Q: What does r²SCAN give for P2 Ru2 Yb1 (I4/mmm) (remark: doubtful: the average over energy may be far from the value at the Fermi level itself, and can even change the other way)?
A: The D(E) averaged from about 0.4 eV below to about 0.4 eV above EF is 1.695 states/eV per atom.

Q: What does HISS give for a Ta substitutional on Y (14-fold site) in Ir3 Y5 (P63/mcm) (1 out of 20)?
A: The D(E) averaged from about 0.4 eV below to about 0.4 eV above EF is 0.573 states/eV per atom.

Task: estimate the DFT-LDA result for a Sb substitutional on Mn in Al12 Mn1 (Im-3) (1 out of 4).
Answer: D(E) averaged from about 0.4 eV below to about 0.4 eV above EF 0.393 states/eV per atom

Q: What does DFT-LDA give for Mn3 Sn1 (P63/mmc)?
A: The D(E) averaged from about 0.4 eV below to about 0.4 eV above EF is 1.268 states/eV per atom, the spin polarisation near the Fermi level is 19.48 % and the highest spin magnetic moment among all atomic sites is 1.829 μ_B.
In experiments on it, the ordered moment is 3 μB (for Mn, by neutron diffraction).